First-principles data

## L12 Ni3Ge [Pm-3m], -3% biaxial strain in the (111) plane
CHGNet 0.3.0 (machine-learned potential) results
mean atomic volume: 11.1 Å³ per atom

## ZnAl2Te4 [I-4]
PET-OMat-S (machine-learned potential) results
mean atomic volume: 31.7 Å³ per atom

## 1T-CrSe2
rVV10 results
mean atomic volume: 20.9 Å³ per atom

## TeSe2 [#5], uniaxial strain ∥ [010]: +1.6%
optPBE-vdW results
remark: doubtful: it relaxed to a cell whose proportions differ from the given one's by over 8%
mean atomic volume: 30.2 Å³ per atom

## TaNi2 [Fd-3m]
SevenNet-l3i5 (machine-learned potential) results
mean atomic volume: 12.9 Å³ per atom
observed: TaNi2 (I4/mmm): volume = 13.11 Å³/atom (diffraction)

## AcScTeO6 [#149]
r²SCAN+D3(BJ) results
mean atomic volume: 14.6 Å³ per atom

## H4ZnO2Br2 [#12]
DFT (PBEsol) results
mean atomic volume: 15.0 Å³ per atom
observed: H4ZnO2Br2 (Immm): volume = 15.95 Å³/atom (diffraction)

## ordered ZnS0.6Te0.4 [#5], uniaxial strain ∥ [010]: +3%
DFT (r2SCAN) results
mean atomic volume: 23.0 Å³ per atom

## ordered CaTe0.25Se0.75 [#166]
DFT (PBEsol) results
mean atomic volume: 26.7 Å³ per atom

## ordered ZnSe0.25Te0.75 [#38]
DFT (PBEsol) results
mean atomic volume: 26.5 Å³ per atom

## chalcopyrite AgInS2 [I-42d]
hybrid DFT (HSE06) results
mean atomic volume: 24.8 Å³ per atom
observed: volume = 24.16 Å³/atom (diffraction)

## TaW3 [#71], biaxial ε∥ = +2%, (001) plane
r²SCAN+SOC results
mean atomic volume: 16.7 Å³ per atom

## Hf4Si3Ge [Pm]
DFT (r2SCAN) results
mean atomic volume: 17.2 Å³ per atom

## Ba2ScO3 [Immm], +1.5% uniaxial strain along [001]
MACE-MPA-0 (machine-learned potential) results
mean atomic volume: 19.6 Å³ per atom

## columbite TiO2
GFN1-xTB (tight binding) results
mean atomic volume: 9.2 Å³ per atom
observed: TiO2 (P42/mnm): volume = 10.39 Å³/atom (diffraction)

## Y2CoPdC [#123]
DFT (r2SCAN) results
mean atomic volume: 17.6 Å³ per atom

## MnAlSi [I4/mmm]
DFT (r2SCAN) results
mean atomic volume: 13.4 Å³ per atom

## GaO [Immm], at 4 GPa
GFN1-xTB (tight binding) results
remark: doubtful: it relaxed to a cell whose proportions differ from the given one's by over 8%
mean atomic volume: 13.9 Å³ per atom

## CaZrCo2 [#123]
DFT (r2SCAN) results
mean atomic volume: 18.0 Å³ per atom

## ZrN [P63/mmc]
DFT (r2SCAN) results
mean atomic volume: 12.1 Å³ per atom
observed: ZrN (Fm-3m): volume = 11.99 Å³/atom (diffraction)

## LaCuAl2Ga [#107], biaxial ε∥ = -3%, (001) plane
PBEsol+D3(BJ) results
mean atomic volume: 17.8 Å³ per atom

## Zr3SSe3Te2 [#156]
DFT (LDA) results
mean atomic volume: 24.6 Å³ per atom

## ordered In0.5Al0.5MoO4 [#164]
BLYP results
mean atomic volume: 18.0 Å³ per atom

## ZrVI6 [P-31m]
HSE06+D3(BJ) results
remark: not the ground state
mean atomic volume: 35.0 Å³ per atom

## Ti4PdAg [Cmmm]
HISS+SOC results
mean atomic volume: 16.4 Å³ per atom

## Hf3Co6Al2In [#71]
MACE-MPA-0 (machine-learned potential) results
mean atomic volume: 14.0 Å³ per atom

## CuAuSb4 [#43]
DFT (PBEsol) results
mean atomic volume: 24.1 Å³ per atom

## Mo2TaVC2 [#8]
r²SCAN+SOC results
mean atomic volume: 12.5 Å³ per atom

## B19 MoIr
HSEsol+SOC results
mean atomic volume: 14.3 Å³ per atom
observed: volume = 14.64 Å³/atom (diffraction)

## ordered Mg0.25Zn0.75O [#215]
rigid-ion Morse (force field) results
mean atomic volume: 11.8 Å³ per atom

## Cd2Hg3STe4 [Cm], -2.4% uniaxial strain along [010]
N12 results
mean atomic volume: 32.7 Å³ per atom

## ordered Si0.5Ge0.5 [#44]
DFT (r2SCAN) results
mean atomic volume: 21.3 Å³ per atom